{"compound": "Mn2OSe", "space_group": "Fdd2", "method": "DFT-LDA", "calculated bandgap energy [eV]": 1.00}
{"compound": "V2Sn", "space_group": "I4/mmm", "system": "+1% biaxial strain in the (100) plane", "method": "HSE06 hybrid DFT", "V/N [Å3/atom]": 15.6}
{"compound": "Cu5SbTe2", "space_group": "#139", "method": "rVV10", "heat of formation [eV per atom]": 0.05}
{"compound": "rutile GeO2", "system": "+1.6% uniaxial strain along [001]", "experiment": "unstrained GeO2 (P42/mnm): volume = 9.26 Å³/atom (diffraction)", "method": "PBEsol+D3(BJ)", "V/N [Å3/atom]": 9.4}
{"compound": "HfWIn4", "space_group": "#216", "method": "PET-OMat-S (machine-learned potential)", "remark": "without LO-TO splitting", "ω_max(Γ) [cm-1]": 279}
{"compound": "Sr2AlAsO6", "space_group": "#225", "system": "+2% uniaxial strain along [111]", "method": "r²SCAN+D3(BJ)-ATM", "remark": "without LO-TO splitting", "ω_max(Γ) [cm-1]": 789}
{"compound": "Rb2LiIrBr6", "space_group": "#164", "system": "on the lattice of Cs2LiIrBr6", "method": "HSE06 hybrid DFT", "calculated smallest direct gap [eV]": 3.120}
{"compound": "ZnPt5", "space_group": "#12", "method": "r2SCAN meta-GGA", "average distance from the Zn site to its 12 nearest neighbors [Å]": 2.736}
{"compound": "CsLi2As", "space_group": "#166", "method": "DFT (PBEsol)", "electron effective mass [m_e]": 0.20}
{"compound": "Ba2GaTaO6", "space_group": "Fm-3m", "system": "on the lattice of Ba2InTaO6", "method": "DFT (PBEsol)", "minimum optical phonon frequency ω_min at the Γ point (imaginary modes negative) [cm-1]": 100.8, "average electronic part of the relative permittivity": 4.997, "long-wavelength index of refraction (isotropic average)": 2.236, "birefringence n∥ − n⊥ relative to the optic axis": 0.000}
{"compound": "CaB2GeO6", "space_group": "#148", "method": "DFT (PBEsol)", "electron effective mass [m_e]": 1.36}
{"compound": "Ca2HgO3", "space_group": "#166", "method": "SevenNet-0 (machine-learned potential)", "V/N [Å3/atom]": 16.6}
{"compound": "Ti2PtCuAl2", "space_group": "#187", "method": "optB88-vdW", "mean density of states in a window of roughly ±0.2 eV centred on EF [states/eV per atom]": 0.860}
{"compound": "CsClF", "space_group": "I4/mmm", "method": "SevenNet-0 (machine-learned potential)", "elastic stiffness constant C44 [GPa]": 1.42, "νH": 0.371, "aggregate compressional wave velocity VP [km/s]": 2.382, "transverse acoustic velocity vT in polycrystalline form [km/s]": 1.079, "Debye temperature from elastic constants [K]": 116.5}
{"compound": "Mn2Fe3", "space_group": "#69", "method": "PET-OMat-S (machine-learned potential)", "minimum optical phonon frequency ω_min at the Γ point (imaginary modes negative) [cm-1]": 61.24}
{"compound": "Lu2Ir3Ga", "space_group": "#166", "method": "optB88-vdW", "calculated bandgap energy [eV]": 0.00}
{"compound": "LiAlSe2O8", "space_group": "C2/m", "method": "DFT (PBEsol)", "transverse acoustic velocity vT in polycrystalline form [km/s]": 2.983, "Debye temperature from elastic constants [K]": 429.6}
{"compound": "Sb3GaSe2S2Te2", "space_group": "Cm", "method": "r²SCAN+D3(BJ)", "remark": "doubtful", "static k value": 48.2}
{"compound": "Hf2ZnCd", "space_group": "#123", "system": "on the lattice of Hf2ZnIn", "method": "SCAN", "calculated bandgap energy [eV]": 0.00}
{"compound": "Mg2ScSn", "space_group": "#123", "system": "+1.2% biaxial strain in the (001) plane", "method": "HSE06 hybrid DFT", "V/N [Å3/atom]": 22.1}
{"compound": "In3GaP3Sb", "space_group": "R3m", "system": "-3% uniaxial strain along [1-100]", "method": "r²SCAN+SOC", "strain energy per atom [meV per atom]": 7.020, "longitudinal stress in uniaxial tension (+) or compression (−) [GPa]": -2.785}
{"compound": "Ti3Co2Cu", "space_group": "#123", "method": "r2SCAN meta-GGA", "remark": "without LO-TO splitting", "ω_max(Γ) [cm-1]": 293}
{"compound": "Hf3Zn2In", "space_group": "#123", "system": "-0.5% uniaxial strain along [001]", "method": "PET-OMat-S (machine-learned potential)", "minimum optical phonon frequency ω_min at the Γ point (imaginary modes negative) [cm-1]": 61.83}
{"compound": "CsNaLiLaI6", "space_group": "#146", "method": "r2SCAN meta-GGA", "heat of formation [eV per atom]": -1.76}